Compound	Space group	Case	experiment	Method	Remark	Result
orthorhombic GeS	-	ε_biax = +3% in the (100) plane	unstrained GeS (orthorhombic layered, Pnma): hole mass = 2.44 m_e (along c, 77 K, ARPES)	rSCAN	doubtful	hole mass (harmonic mean over directions) 0.529 m_e
LiNbO3-type O3SnZn	R3c	under uniaxial strain of +2% in the [11-20] direction	-	PBEsol	-	hole mass (harmonic mean over directions) 2.428 m_e; energy relative to the unstrained cell 2.984 meV/atom; uniaxial stress, positive in tension 4.431 GPa
Hf2O10Zr3	R-3m	2 GPa	-	PW91	-	hole mass (harmonic mean over directions) 0.706 m_e
MgZnO2	R3m	+2.4% biaxial strain in the (0001) plane	-	r²SCAN+D3(BJ)-ATM	doubtful	hole mass (harmonic mean over directions) 0.778 m_e